Formula  Symmetry  Case  experimental value  Functional  Remark  Magnetic moment per atom [μB per atom]
MgCo5  P-62m  -  -  AM05  -  1.20
tetragonal perovskite RuSrO3  I4/mcm  uniaxial strain ε = +2% along [001]  unstrained RuSrO3 (Pnma): saturation moment per atom = 0.32 μB  DFT-HSE06  -  0.40
FeSc5Te6  P-31m  -  -  rev-vdW-DF2  -  0.22
Fe4NbSc  F-43m  -  Sc0.5Nb0.5Fe2 (alloy, P63/mmc): saturation moment per atom = 0.1433 μB (4 K, magnetometry)  DFT-r2SCAN  -  1.19
SnCoCl5F  P1  at p = 0.5 GPa  -  PBEsol+U  -  0.38
CrRb2F5  P4/mmm  (001)-plane biaxial strain: +1.5%  -  DFT-r2SCAN  -  0.00
TiCo4Pt  F-43m  -  -  DFT-PBEsol  -  0.91
chi-Co3W  -  -3% strain along [0001], no Poisson relaxation  -  BEEF-vdW  -  0.23
VTe2  P-6m2  -  -  TASK  -  0.34
Sn2IrCo3Sc6  I4mm  -  -  DFT-r2SCAN  doubtful: it relaxed to a cell whose proportions differ from the given one's by over 8%  0.24
Mn2BaSb2  I4/mmm  uniaxial strain ε = +3% along [100]  -  DFT-HSE06  not the ground state  1.97
PdVGe  P-62m  -  -  HISS  not the ground state  0.80
Cu2PdCoN  P4/mmm  (001)-plane biaxial strain: -3%  -  SCAN+rVV10  -  0.34
B2 CoHf  Pm-3m  on the lattice of CoIn  -  DFT (LDA)  -  0.08
MnHfH6  R-3m  -  -  DFT-r2SCAN  -  0.12
MnGe  P213  -  saturation moment per atom = 0.95 μB (B20, in a saturating field, 5 K, approximate; field-induced technical saturation above about 13 T, helimagnet, magnetization curves)  DFT (LDA)  -  1.06